## monoclinic MgLi₂SiO₄ (P2/c)
r2SCAN meta-GGA results
shear modulus G: 104.1 GPa
modulus of elasticity: 250 GPa

## rhombohedral Ni₁₃Lu₅ (R-3m)
DFT (PBE) results
formation energy per atom: -0.45 eV per atom

## Rb2PtI6 (Fm-3m)
DFT (PBE) results
net magnetic moment μ: 0.00 Bohr magnetons per atom

## monoclinic TaRuLi₂O₆ (Pc)
r2SCAN meta-GGA results
max. AM spin splitting: 0.11 eV
avg. altermagnetic splitting ΔE_avg: 0.025 eV
energy of the lowest non-altermagnetic order relative to the lowest altermagnetic order: -0.2 meV per magnetic atom

## FeSbAs (Pmn21)
r2SCAN meta-GGA results
maximum on-site magnetic moment: 1.89 μB
Js: 0.00 T
magnitude of the spin polarisation P at the Fermi energy: 0.0 %
ferromagnetic stabilization energy relative to the lowest competing magnetic order: -17 meV per magnetic atom

## orthorhombic SnRb₂As₂ (Ibam)
HSEsol results
volume per atom: 35.6 Å³ per atom
measured: volume = 36.15 Å³/atom (diffraction)

## monoclinic CoCs₂O₃ (C2/m), transition: Néel
r²SCAN+U fit to orders, mean field results
MFA antiferromagnetic transition temperature T_N by energy-mapping analysis: 1139 K

## antiperovskite Sr3SbN (Pm-3m)
HSE06 hybrid DFT results
formation energy per atom: -0.99 eV per atom